O8 Se2 V1 Y1 (Aem2) / PBE+U / volume per atom 13.6 A^3/atom [observed: volume = 12.89 Å³/atom (298 K, diffraction)]
rhombohedral Sb2Se3 (R-3m) / LDA / volume per atom 25.6 A^3/atom [observed: Sb2Se3 (Pnma): volume = 27.09 Å³/atom (diffraction)]